Computed values

α-Ti (space group P63/mmc), +1.5% biaxial strain in the (0001) plane; DFT (LDA); density of states within about 0.2 eV of the Fermi level 1.092 states/eV per atom; mean Fermi velocity 2.661 10⁵ m/s; energy relative to the unstrained cell 3.967 meV/atom; mean in-plane stress, positive in tension 2.990 GPa
ScVSi2 (space group Pmc2_1); DFT-PBEsol; density of states within about 0.2 eV of the Fermi level 0.353 states/eV per atom
SnSi3 (space group P-4m2), on the lattice of GeSi3; DFT-PBE (remark: doubtful); density of states within about 0.2 eV of the Fermi level 0.023 states/eV per atom
1T-MoS2; r2SCAN+rVV10; density of states within about 0.2 eV of the Fermi level 0.401 states/eV per atom; energy relative to the R3m structure 292.3 meV/atom
NiTe (space group R3m); DFT-r2SCAN; density of states within about 0.2 eV of the Fermi level 0.522 states/eV per atom
Zr2TiPdSi4 (space group Pm), -3.6% biaxial strain in the (001) plane, other dimensions held; DFT-PBEsol; density of states within about 0.2 eV of the Fermi level 0.574 states/eV per atom
SrScB4C4 (space group P4/m); DFT-PBE; density of states within about 0.2 eV of the Fermi level 0.115 states/eV per atom
fcc Co; DFT-PBE; density of states within about 0.2 eV of the Fermi level 1.192 states/eV per atom; mean Fermi velocity 3.679 10⁵ m/s; spin polarisation near the Fermi level -74.43 %; shear modulus (Hill average) 98.66 GPa; Young's modulus (Hill average) 254.9 GPa; elastic constant C11 282.4 GPa [experiment: Young's modulus = 199.7 GPa (β (fcc), 298 K), C11 = 225 GPa (298 K); Co (ε, hexagonal, P63/mmc): shear modulus = 76 GPa]
LaAgSb2 (space group P4/nmm), +2.4% biaxial strain in (100), no Poisson relaxation; DFT (LDA) (remark: doubtful); density of states within about 0.2 eV of the Fermi level 0.249 states/eV per atom
AuPdSn2 (space group P-3m1); r2SCAN+SOC; density of states within about 0.2 eV of the Fermi level 0.335 states/eV per atom; mean Fermi velocity 10.02 10⁵ m/s
BiRuSc2O6 (space group R3), at 5 GPa; SCAN; density of states within about 0.2 eV of the Fermi level 0.373 states/eV per atom; spin polarisation near the Fermi level -99.91 %; largest spin moment on one atom 0.766 μB
D022 VAl3; DFT (LDA) (remark: doubtful); density of states within about 0.2 eV of the Fermi level 0.220 states/eV per atom
Sn4C3Ge (space group P3m1), ε_[0001] = +1.5%, uniaxial; r2SCAN+rVV10; density of states within about 0.2 eV of the Fermi level 0.259 states/eV per atom
NbZrTiO6 (space group P3m1); DFT (LDA); density of states within about 0.2 eV of the Fermi level 0.525 states/eV per atom; spin polarisation near the Fermi level 73.17 %; largest spin moment on one atom 0.343 μB
Zn2GaSi (space group Fm-3m); DFT-PBEsol (remark: doubtful: the k-mesh, or the interpolation on it, may be too coarse); density of states within about 0.2 eV of the Fermi level 0.413 states/eV per atom; mean Fermi velocity 10.95 10⁵ m/s
VWN2 (space group Pmm2); DFT-PBE; density of states within about 0.2 eV of the Fermi level 0.476 states/eV per atom; mean Fermi velocity 4.001 10⁵ m/s
Hf2Ti3N5 (space group C2/m), biaxially strained by -2.4% in the (001) plane; DFT-PBEsol; density of states within about 0.2 eV of the Fermi level 0.385 states/eV per atom; mean in-plane stress, positive in tension -15.25 GPa
CdGa2Bi2 (space group Cmmm); DFT (LDA); density of states within about 0.2 eV of the Fermi level 0.496 states/eV per atom
Sn2GeC (space group P-4m2), biaxially strained by -1% in the (001) plane; DFT-r2SCAN (remark: doubtful); density of states within about 0.2 eV of the Fermi level 0.109 states/eV per atom
PtTl4 (space group Im-3m), under an applied pressure of 1 GPa; DFT-PBE; density of states within about 0.2 eV of the Fermi level 0.636 states/eV per atom
GaVTe4 (space group P-6m2); r2SCAN+rVV10; density of states within about 0.2 eV of the Fermi level 0.640 states/eV per atom; spin polarisation near the Fermi level 10.77 %; largest spin moment on one atom 1.536 μB
MgCdSn2Se4 (space group Cmmm), ε_[001] = +1.6%, uniaxial; DFT-PBEsol; density of states within about 0.2 eV of the Fermi level 0.152 states/eV per atom
Ba2ZnOsO6 (space group Fm-3m), at 3 GPa; DFT (LDA); density of states within about 0.2 eV of the Fermi level 0.592 states/eV per atom; spin polarisation near the Fermi level 47.91 %; largest spin moment on one atom 0.888 μB
AgCoAl2 (space group R3m); DFT-PBE; density of states within about 0.2 eV of the Fermi level 0.738 states/eV per atom; mean Fermi velocity 3.490 10⁵ m/s; spin polarisation near the Fermi level -45.97 %; largest spin moment on one atom 1.115 μB
Sc4Te (space group P-421c); DFT-PBE; density of states within about 0.2 eV of the Fermi level 0.988 states/eV per atom
TaNbGe4 (space group F222); DFT-PBEsol; density of states within about 0.2 eV of the Fermi level 0.396 states/eV per atom
FeCoNi2 (space group Pmma); DFT-r2SCAN; density of states within about 0.2 eV of the Fermi level 0.563 states/eV per atom; spin polarisation near the Fermi level -56.85 %; largest spin moment on one atom 2.989 μB
NbVN2 (space group P3m1); DFT-PBEsol (remark: doubtful: the average over energy may be far from the value at the Fermi level itself, and can even change the other way); density of states within about 0.2 eV of the Fermi level 0.566 states/eV per atom
Sc2ZnSi (space group P4/mmm), at 1.5 GPa; DFT (LDA); density of states within about 0.2 eV of the Fermi level 0.634 states/eV per atom; mean Fermi velocity 2.891 10⁵ m/s
RuNiAl2 (space group P4/mmm); PW91; density of states within about 0.2 eV of the Fermi level 0.365 states/eV per atom; mean Fermi velocity 5.187 10⁵ m/s; shear modulus (Hill average) 104.2 GPa; Young's modulus (Hill average) 263.1 GPa; elastic constant C11 292.9 GPa; elastic constant C12 132.8 GPa
TaPBr (space group P-6m2); DFT-r2SCAN (remark: doubtful); density of states within about 0.2 eV of the Fermi level 0.291 states/eV per atom
Hf2ZrTiN4 (space group Cm); DFT-PBEsol; density of states within about 0.2 eV of the Fermi level 0.363 states/eV per atom